PBE run on L10 PtZn in P4/mmm, at 3 GPa finished: V/N = 14.4 Å^3/atom; vs experiment: PtZn (P4/mmm) at ambient pressure: volume 14.40 Å³/atom (diffraction)
PBE run on ordered LiTa0.5Nb0.5O3 in R3, +0.75% biaxial strain in the (0001) plane finished: V/N = 11.0 Å^3/atom